Computed values

When W4SSe7 (P3m1) (under biaxial strain of +2.4% in the (0001) plane) is calculated with PBE, the average electron effective mass is 0.46 m_0.
When NiCr2S4 (Fd-3m) is calculated with LDA, the average DOS within approximately ±0.4 eV of the Fermi level is 0.577 states/eV per atom, the degree of spin polarisation around E_F is 52.65 % and the largest atomic spin magnetic moment is 2.212 μ_B. Experimentally, NiCr2S4 (C2/m) has an ordered moment of 1.57 μB (for Cr, 1.8 K, powder neutron diffraction).